Calculated properties

Crystal	Symmetry	Case	Method	Remark	Highest optical phonon frequency at Γ [cm-1]	expt.
MgPd2Pt2	Immm, no. 71	on the lattice of Pt2Pd2Zn	PET-OMat-S (machine-learned potential)	without LO-TO splitting	290	-
L12 FePt3	Pm-3m	+3% uniaxial strain along [110], other dimensions held	r²SCAN	not the ground state; without LO-TO splitting	179	-
Ni3Ru	I4/mmm, no. 139	-	PET-OMat-S (machine-learned potential)	without LO-TO splitting	270	-
stishovite (SiO2)	-	-2% uniaxial strain along [100]	r²SCAN	without LO-TO splitting	970	unstrained SiO2 (rutile (stishovite), P42/mnm): highest zone-centre phonon = 967 cm⁻¹ (Raman scattering)
V2W5Nb	I4/mmm, no. 139	-	PET-OMAD-S (machine-learned potential)	without LO-TO splitting	280	-
SrMgAg2Zn2	P-3m1	-	GGA-PBEsol	without LO-TO splitting	213	-
3R-InCuO2	-	-	HSE06	without LO-TO splitting	675	highest zone-centre phonon = 678 cm⁻¹ (3-layer polytype, powder, Raman)
Fe6SbSi	P4/mmm, no. 123	-	PET-OMat-S (machine-learned potential)	without LO-TO splitting	321	-
CaLa2Te3	P-3m1	+5.4% shear strain between [0001] and [1-100]	GGA-PBEsol	without LO-TO splitting	208	-
Co2SrAs2	I4/mmm, no. 139	-	GGA-PBEsol	without LO-TO splitting	286	-
Na2CsI3	P-3m1, no. 164	-	r²SCAN	without LO-TO splitting	156	-
HgTe	P3_221, no. 154	-1% biaxial strain in the (11-20) plane	GGA-PBEsol	without LO-TO splitting	167	HgTe (zinc blende, F-43m): highest zone-centre phonon = 116 cm⁻¹ (film, 1.5 K, resonant Raman scattering)
TiSn3S3Se5	P3m1	+0.8% uniaxial strain along [1-100]	rVV10	without LO-TO splitting	303	-
Ga2CuAsS2	I-4m2, no. 119	-	LDA	without LO-TO splitting	361	-
SrBe2As2	P-3m1, no. 164	-	SOGGA	without LO-TO splitting	469	-
VTi3CN	Imm2, no. 44	-	MACE-MPA-0 (machine-learned potential)	without LO-TO splitting	624	-
AgLaMgP2	P3m1, no. 156	-	PET-OMAD-S (machine-learned potential)	without LO-TO splitting	308	-
Pt3Se4Te2	P-3m1, no. 164	-	rVV10	without LO-TO splitting	199	-
ordered Cd0.8Zn0.2S0.6Te0.4	R3m, no. 160	-	SevenNet-0+D3(BJ) (machine-learned potential)	without LO-TO splitting	294	-
WCd3N4	I-42m, no. 121	-	GGA-PBEsol	without LO-TO splitting	874	-
rutile HfO2	-	+1% biaxial strain in the (001) plane	GGA-PBEsol	without LO-TO splitting	780	unstrained HfO2 (P21/c): highest zone-centre phonon = 773 cm⁻¹ (Raman scattering)
Zn2AgMg	P4/mmm, no. 123	-	HISS	without LO-TO splitting	250	-
GaNi4Fe3	P4/mmm, no. 123	-	SevenNet-0 (machine-learned potential)	without LO-TO splitting	254	-
ZnCd2O3	Cc, no. 9	at 5 GPa	r²SCAN	without LO-TO splitting	551	-
IF3	Cmc2_1, no. 36	-	rVV10	doubtful: the cell's symmetry or starting geometry may have kept it from a lower structure; without LO-TO splitting	538	-
InCu3	I4/mmm, no. 139	-	HSE06	without LO-TO splitting	200	-
B2AsN	P-4m2	-	rev-vdW-DF2	without LO-TO splitting	836	-
AlFeMnW	F-43m, no. 216	-	BEEF-vdW	without LO-TO splitting	350	-
CaSi2O5	C2/c, no. 15	on the lattice of CaGe2O5	GGA-PBEsol	without LO-TO splitting	869	-
PtPbBiO6	P312	+2.4% biaxial strain in the (0001) plane, other dimensions held	GGA-PBEsol	without LO-TO splitting	542	-
TiRhCuGa	F-43m	+2.4% biaxial strain in the (111) plane	PET-OMat-S (machine-learned potential)	without LO-TO splitting	224	-
CoLuH6	R-3m, no. 166	-	LDA	without LO-TO splitting	2038	-